DFT results

According to GGA-PBE, cubic BaTiO3 in #221 (+2.4% biaxial strain in the (110) plane) has a strain energy of 15.12 meV atom⁻¹ and a mean biaxial stress (tension positive) of 7.635 GPa.
According to GGA-PBE, O4 Si1 Ti1 in #65 (-1.5% biaxial strain in the (010) plane) (remark: without LO-TO splitting) has an ω_max(Γ) of 860 cm^-1.
At the LAK level, ordered Sc0.25Al0.75N in #215 shows a volume of 11.5 Å3/atom.
At the GGA-PBE level, the niobium tungsten silicide NbWSi4 in #38 (-1.2% biaxial strain in the (010) plane) shows a volume of 14.3 Å3/atom.
According to GGA-PBE, ordered Hf0.5Ti0.5N in #59 (-0.75% biaxial strain in the (001) plane) has an a of 3.102 Å, a b of 4.381 Å, a c-axis length of 6.257 Å, a crystallographic density Dx of 9.936 g/cm^3, an average nearest-neighbor distance of 2.161 Å and a shortest bond length from Hf to its first coordination sphere of 2.188 Å.
According to SevenNet-l3i5 (machine-learned potential), ideal β-cristobalite GeO2 has a volume of 21.3 Å3/atom. Experiment gives GeO2 (P42/mnm) a volume of 9.23 Å³/atom (diffraction).
According to r²SCAN, the molybdenum indium telluride Mo3InTe3 in #176 (-3% biaxial strain in the (0001) plane) has a strain energy of 8.980 meV atom⁻¹ and a mean biaxial stress (tension positive) of -1.951 GPa.
At the GGA-PBEsol level, AuAgSe in Pmmm (at 15 GPa) shows an average DOS within approximately ±0.2 eV of the Fermi level of 0.270 states/eV per atom.
At the WC level, ordered Si0.5Ge0.5 in #166 (on the lattice of SiSn) (remark: doubtful) shows an average DOS within approximately ±0.2 eV of the Fermi level of 0.045 states/eV per atom.
At the MACE-MPA-0 (machine-learned potential) level, wurtzite AlN in P63mc (+2% biaxial strain in the (0001) plane) shows a strain energy of 10.84 meV atom⁻¹ and a mean biaxial stress (tension positive) of 7.918 GPa.
At the GGA-PBEsol level, Li2 O3 Si1 in #36 (-1.2% biaxial strain in the (001) plane) shows a computed lowest direct bandgap of 5.510 eV.
At the GGA-PBE level, LuTaO4 in P-4m2 shows a computed E_gap of 2.20 eV.
According to rSCAN, Ni2Cu3Al intermetallic in #6 (remark: doubtful: it includes the strain energy of another functional's geometry) has a formation enthalpy of -0.03 eV atom⁻¹.
According to r²SCAN, the strontium lead hafnium oxide SrPbHf2O6 in #123 (on the lattice of SrPbTi2O6) has a computed lowest direct bandgap of 4.247 eV.
At the r²SCAN level, the nickel oxide NiO in #166 shows a volume of 9.0 Å3/atom. In experiments on NiO (Fm-3m), the volume is 9.12 Å³/atom (diffraction).
According to optB88-vdW, the vanadium tantalum carbide VTaC2 in #166 (remark: doubtful: it includes the strain energy of another functional's geometry) has a formation enthalpy of -0.59 eV atom⁻¹.
According to PET-OMAD-S (machine-learned potential), Ag3 Br2 Cl2 Cu1 in #166 (at 1 GPa) has a volume of 19.9 Å3/atom.
According to PET-OMAD-S+D3(BJ) (machine-learned potential), SbSI in Pnma (+4.5% shear strain between [010] and [100]) has a strain energy of 3.443 meV atom⁻¹ and a σ_shear of 0.941 GPa.
At the LDA level, stishovite (SiO2) in #136 (remark: without LO-TO splitting) shows an ω_max(Γ) of 944 cm^-1. As measured, it has a highest zone-centre phonon of 966.2 cm⁻¹ (Raman).
According to GGA-PBEsol, Al1 O4 P1 in #62 has a conduction-band effective mass of 0.46 mₑ.
At the GGA-PBE level, InMn2AlSn2 intermetallic in #99 (spins ferromagnetic) shows a magnetic moment per atom of 0.91 Bohr magnetons per atom.
According to PET-MAD-S 1.6 (machine-learned potential), Nb3Mo3PtAl intermetallic in #25 has a volume of 16.3 Å3/atom.
At the GGA-PBEsol level, TiPd3Al2 intermetallic in #164 (on the lattice of TiNi3Al2) shows an average nearest-neighbor distance of 2.499 Å and an average distance from the Pd site to the atoms in its nearest-neighbour shell of 2.636 Å.
At the GGA-PBEsol level, a 2D sheet of Al1 Mn1 P2 S6 shows a magnetic moment per atom of 0.40 Bohr magnetons per atom.
According to GGA-PBEsol, CuPt-ordered GaP0.5As0.5 in #160 (on the lattice of Al2PAs) has a hole conductivity effective mass (directional harmonic mean) of 0.118 mₑ.
At the r²SCAN level, the hafnium titanium tungsten silicide HfTiWSi6 in #3 shows a crystallographic density Dx of 7.428 g/cm^3, an average nearest-neighbor distance of 2.549 Å, an a of 4.758 Å, a b of 6.563 Å, a c-axis length of 4.759 Å and an angle β between the conventional lattice vectors a and c of 119.5 °.
At the LDA level, S1 Se4 Te3 Zn8 in #156 (remark: doubtful: it includes the strain energy of another functional's geometry) shows a formation enthalpy of -0.41 eV atom⁻¹.
At the revTPSS level, RuRh intermetallic in #5 shows an average DOS within approximately ±0.2 eV of the Fermi level of 0.956 states/eV per atom.
According to r²SCAN, the niobium hafnium nitride Nb2HfN3 in #12 has a formation enthalpy of -1.39 eV atom⁻¹.
According to revPBE, rock-salt HfC in #225 has an incompressibility of 238 GPa. In the lab, it shows a bulk modulus of 241 GPa (298 K).
At the rVV10 level, Ge1 Se1 in #62 (on the lattice of GeS) shows an incompressibility of 53 GPa. As measured, unstrained Ge1 Se1 (Pnma) has a bulk modulus of 37.9 GPa.
According to GGA-PBEsol, the magnesium iron oxide MgFe2O4 in #141 (+1.6% biaxial strain in the (100) plane) has a magnetic moment per atom of 0.01 Bohr magnetons per atom. In the lab, unstrained MgFe2O4 (spinel, Fd-3m) shows a saturation moment per atom of 0.157 μB.